Compound & Space group & System & Theory & Remark & Result & lab value \\
\hline
beta-trimagnesium diarsenide & - & - & r2SCAN meta-GGA & - & volume 21.1 Å3/atom & Mg3As2 (Pn-3m): volume = 22.70 Å³/atom (diffraction) \\
CuAlSi2P4 & Pmn21 & - & HSE06 hybrid DFT & - & calculated band gap 1.26 eV & - \\
sodium molybdenum selenide (NaMo$_3$Se$_3$) & P6$_3$/mmc & - & HSE06 hybrid DFT & - & calculated band gap 0.00 eV & - \\
Ni-Pd-Ga compound Ni$_2$PdGa$_3$ & Cmmm & (041) face, no spin & r2SCAN meta-GGA & - & γ$_{surf}$ 1.47 J/m² & - \\
Sr3Bi4O13 & R3m & - & vdW-DF-cx & the magnetic order is undecided & site magnetic moment (max.) 0.21 μ_B; spontaneous magnetization 0.01 T; abs(P(E$_F$)) 86 %; energy by which FM order is favored over the best competing order 1 meV per magnetic atom & - \\
tricalcium tellurate & R-3 & - & r2SCAN meta-GGA & - & E$_f$ -2.62 eV/atom & - \\
Ac-Cu-Bi compound AcCuBi$_2$ & I4/mmm & - & r2SCAN+rVV10 & - & volume 28.2 Å3/atom & - \\
iron(III) vanadate & P-43m & - & r2SCAN meta-GGA & - & site magnetic moment (max.) 3.66 μ_B; spontaneous magnetization 0.00 T; energy by which FM order is favored over the best competing order -33 meV per magnetic atom & FeVO4 (P-1): ordered moment = 4.51 μB (for Fe, the largest of three sites, along the ellipse's major axis, at 2 K, by neutron diffraction) \\
LiBeSnPN4 & I-4 & interstitial H & r2SCAN meta-GGA & - & interstitial hydrogen binding energy -2.13 eV; volume occupied by a single inserted H atom 8.0 Å3; change in the cell's net magnetic moment due to a single hydrogen interstitial 1 μ_B & - \\
niobium copper silicide (NbCuSi) & Cmcm & - & r2SCAN meta-GGA & - & magnetization M 0.00 Bohr magnetons per atom & - \\
strontium beryllium tin oxide (SrBe$_4$SnO$_7$) & P6$_3$mc & - & HSE06 hybrid DFT & - & calculated band gap 6.28 eV & - \\
niobium sulfide (Nb$_5$S$_8$) & P312 & - & r2SCAN+rVV10 & - & E$_{exfol}$ 28.8 meV/Å^2 & - \\
barium hafnium nitride (BaHf$_3$N$_4$) & R-3m & - & r2SCAN meta-GGA & - & volume 13.5 Å3/atom & - \\
SrCu7Mn4Ge4PSe15 & P1 & - & r2SCAN meta-GGA & - & G-modulus 19 GPa; Young's modulus 52 GPa & - \\
γ-lithium iron dioxide & - & - & r2SCAN+U & - & E$_f$ -1.95 eV/atom & LiFeO2 (cubic, Fm-3m): formation enthalpy = -769 kJ/mol (298 K) \\
vanadium telluride (VTe$_4$) & P4/mcc & (110) face & r2SCAN+rVV10 & - & depth of the conduction band minimum below the vacuum level in semilocal DFT 4.29 eV; IE (semilocal DFT) 4.54 eV & - \\